Calculated properties

Crystal & Space group & System & Method & Remark & Result & experimental value \\
\hline
TiMoSi3C5 & P3m1 & Nb substituting for Ti, 1 in 4 & DFT-r2SCAN & - & lattice constant a 3.133 Å; lattice constant c 13.48 Å; mean distance from the doped site to its 4 nearest neighbours 2.042 Å; change in volume per atom 0.435 % & - \\
perovskite SrIrO$_{3}$(100) & - & thickness t = 5.6 Å & DFT (LDA) & doubtful & work function 4.42 eV & SrIrO3 (orthorhombic perovskite, Pnma): work function 5.3 eV (film, XPS secondary electron cut-off) \\